| compound | symmetry | case | theory | result | measured |
|---|---|---|---|---|---|
| Ag1 Al4 Ni3 | P4/mmm, no. 123 | - | HSE | computed energy gap 0.00 eV | - |
| Ba2 Cd1 S3 | Pnma, no. 62 | applied [100]–[001] shear of +1.8% | rev-vdW-DF2 | elastic strain energy 0.731 meV per atom; shear stress 0.452 GPa | - |
| cubic LaAlO3 | Pm-3m | +1% biaxial strain in the (001) plane | DFT-LDA | cell volume per atom 10.6 Å3/atom | unstrained LaAlO3 (Pm-3m): volume = 11.08 Å³/atom (diffraction) |
| C8H8ClNO6 | P-1 | at 2 GPa | r2SCAN+D3(BJ) | computed direct band gap 2.964 eV | - |